Calculated properties

Within MS2, trigonal HfN$_3$TiV in P3m1 ((10-10)-plane biaxial strain: +0.8%) is found to have a density of electronic states g(E) within roughly 0.2 eV on either side of the Fermi level of 0.487 states/eV per atom.
Within SevenNet-l3i5 (machine-learned potential), orthorhombic C$_4$Si$_3$Sn in Amm2 (under uniaxial strain of -1.6% in the [100] direction) is found to have a lowest zone-center optical phonon frequency (negative if imaginary) of 149.4 cm^-1.
orthorhombic CdHgSeTe in Pmm2 was studied in revTPSS, where its cell volume per atom equals 32 Å³/atom.
Within PBE0@PBE, trigonal AlAs$_3$Ga$_2$ in P3m1 is found to have a calculated smallest direct gap of 2.176 eV.
MgCd3Se4 in P3m1 was studied in DFT (PBE), where its c$_{33}$ equals 73.15 GPa and its c$_{44}$ equals 12.92 GPa.
In4AlGa3N7P in Pm (+4.5% biaxial strain in the (001) plane) was studied in DFT (PBE), where its a equals 8.497 Å, its b equals 3.611 Å, its length of lattice vector c equals 8.063 Å, its volumetric mass density equals 5.540 g/cm3, its average nearest-neighbor distance equals 2.078 Å and its minimum first-shell coordination distance d$_{min}$ of P equals 2.304 Å.
cubic nickel (Ni) in Fm-3m was studied in MEAM (force field), where its speed of sound (longitudinal, polycrystalline) equals 5.913 km s⁻¹, its speed of sound (shear waves, polycrystal) equals 3.229 km s⁻¹ and its Debye temperature (elastic) equals 483.4 K. As measured, it has a longitudinal speed of sound of 6040 m/s, or 6.04 km/s (298 K), a transverse speed of sound of 2929 m/s, or 2.929 km/s (293 K, unmagnetised, soft) and a Debye temperature of 390 K (fcc).
Ce3ZrO8 in C2/c (+3.6% biaxial strain in the (010) plane) was studied in DFT (PBEsol), where its cell volume per atom equals 13 Å³/atom.
Within r2SCAN meta-GGA, monoclinic HfSi$_4$W$_2$Zr in Pm is found to have a calculated band gap of 0.0 eV.
Within HSE06@PBE, monoclinic CdMgSe$_4$Zn$_2$ in Cm is found to have a calculated band gap of 2.2 eV.
Within HSE06@PBE, wurtzite gallium phosphide in P6$_3$mc (under uniaxial strain of +0.5% in the [1-100] direction) is found to have a calculated smallest direct gap of 2.105 eV. As measured, GaP (P63mc) has a band gap of 2.19 eV (nanostructure, film, 10 K, photoluminescence excitation).
Ga4TeSeS2 in P3m1 was studied in MACE-MPA-0+D3(BJ) (machine-learned potential), where its enthalpy of formation equals -0.6 eV/atom.
PbTiO3 in Pm-3m (on the lattice of PbZrO3) was studied in DFT (PBE), where its shear modulus (VRH average) equals 49.66 GPa, its aggregate Young's modulus Y (VRH) equals 122.5 GPa, its c$_{11}$ equals 113.1 GPa, its c$_{12}$ equals 58.14 GPa and its c$_{44}$ equals 73.75 GPa. Experiment gives unstrained PbTiO3 (P4mm) a Young's modulus of 81 GPa (298 K). Experiment gives unstrained PbTiO3 (cubic paraelectric, Pm-3m) a C11 of 234 GPa (783 K) and a C44 of 62 GPa (783 K).
Within r2SCAN meta-GGA, Al2AsSb in P4/mmm (at 1 GPa) is found to have a relative volume variation of -1.289 %.
tetragonal InKTe$_2$ in I4/mcm (+4.5% biaxial (110) strain at constant perpendicular cell length) was studied in GLLB-SC, where its m$_h$* (harmonic average over directions) equals 0.788 m_0.
Within GFN1-xTB (tight binding), 4H diamond (carbon) is found to have a c$_{44}$ of 454.7 GPa, a ν$_{VRH}$ of 0.135, a Vickers hardness H$_V$ from an empirical formula of 77.15 GPa, a speed of sound (longitudinal, polycrystalline) of 18.39 km s⁻¹, a speed of sound (shear waves, polycrystal) of 11.95 km s⁻¹ and a Debye temperature (elastic) of 2200 K. Measurements on C (Fd-3m) find a longitudinal speed of sound of 18.15 km/s (295 K, Voigt-Reuss-Hill average of measured elastic constants). Measurements on C (cubic, Fd-3m) find a transverse speed of sound of 12.304 km/s (0 K). Measurements on C (diamond, Fd-3m) find a Poisson's ratio of 0.07 (298 K), a Vickers hardness of 10000 kgf/mm² (natural) and a Debye temperature of 1850 K (300 K, calorimetric).